Ruddlesden–Popper Ba$_{3}$Zr$_{2}$O$_{7}$
functional: HSE06 hybrid DFT
calculated smallest direct gap: 4.851 eV

InGa$_{5}$P$_{3}$As$_{3}$ (space group P3m1)
functional: WC
calculated smallest direct gap: 0.342 eV

WMoSe$_{4}$ (space group P$\bar{6}$m2)
functional: rVV10
calculated smallest direct gap: 1.179 eV
experimental value: WMoSe4 (alloy, P63/mmc): smallest direct gap = 1.56 eV (optical absorption at room temperature)

InAlO3 (space group R3m)
functional: GW (G0W0 from PBE)
calculated smallest direct gap: 4.172 eV